DFT results

compound  symmetry  system  expt.  theory  remark  result
K$_3$O$_7$ScSi$_2$  P6$_3$/mmc  -  -  r2SCAN  -  clamped-ion dielectric permittivity ε(∞) 2.76; lowest optical phonon frequency 22 cm-1; maximum phonon frequency ω$_{max}$ at Γ (with NAC) 1091 cm-1; reciprocal effective permittivity for polarons (1/ε∞ − 1/ε0) 0.245
RbSbBr2F2  P21/m  -  -  r2SCAN  -  volume per atom 28.1 Å3/atom
Ac2CoAlO6  Fm-3m  temperature: 300  -  Boltzmann equation in PET-MAD, on a structure that the potential relaxed and DFT didn't  -  relative coherence contribution to the lattice thermal conductivity at 300 K (BTE, machine-learned potential) 7 %; relative contribution of four-phonon processes to the scattering of heat-carrying modes at 300 K, from the Boltzmann transport equation with a machine-learned potential 6 %; κ-weighted median phonon MFP (MLIP, BTE, 300 K) 15.8 nm
GeKP  R3m  -  -  r2SCAN+rVV10  -  conduction-band effective mass 0.33 m₀
GeKMgNaO$_4$  I$\bar{4}$  -  -  PBEsol  -  density 3.30 g/cm³
LiPt$_2$Zn  Fm$\bar{3}$m  -  -  r2SCAN  -  spectral bandwidth of optical hyperbolicity 0.00 eV; C* (CIE L*C*h) 2; L* 83; a* (+ red, − green) 1; b* 1; lowest of the three principal plasma energies 6.94 eV
B$_2$F$_4$H$_4$Na$_2$  P3m1  -  -  r2SCAN  -  density 1.72 g/cm³; energy above the lowest-energy combination of other phases 56 meV per atom; cohesive energy E$_c$ 4.01 eV per atom
Ag$_2$BaS$_2$  P$\bar{3}$m1  -  volume = 23.97 Å³/atom (diffraction)  r2SCAN  -  volume per atom 24.1 Å3/atom
bromine monochloride  Cmcm  -  -  r2SCAN+D4  -  interchain binding energy 64 meV/Å
TmSb  Fm-3m  -  volume = 28.14 Å³/atom (diffraction)  PBEsol, at 300 K with vibrations  -  PBEsol volume at 300 K including vibrational effects 27.71 Å3/atom
calcium metavanadate  C2/m  -  highest zone-centre phonon = 958 cm⁻¹ (powder, Raman spectroscopy)  r2SCAN+rVV10  without LO-TO splitting  highest optical phonon frequency at Γ 993 cm-1
Pt3Be  P4/mmm  -  -  r2SCAN  -  line resistivity at 8 nm linewidth and 300 K (square cross-section, r2SCAN) 10.7 μΩ·cm
magnesium orthogermanate  Pnma  temperature: 300, bands: hse06, carriers: electrons, doping: 19  -  perturbation theory (r2SCAN)  -  high-frequency dielectric constant used as input to AMSET 3.0
AuCa  Pm$\bar{3}$m  -  -  r2SCAN, for the best-conducting or the mean polarisation  above a zero of ε1 at 2.31 eV that is too damped to count  ħω_p of the lowest plasmon (most conductive polarisation or polarisation average) 10.81 eV
Br$_2$Ca$_2$S  P$\bar{3}$m1  -  -  DD-RSH-CAM with spin-orbit coupling  -  computed DD-RSH-CAM direct–fundamental gap difference E$_g$,dir − E$_g$ 0.84 eV
GaInO$_6$U  P312  -  -  r2SCAN  -  shear elastic modulus 82 GPa; elastic modulus 215 GPa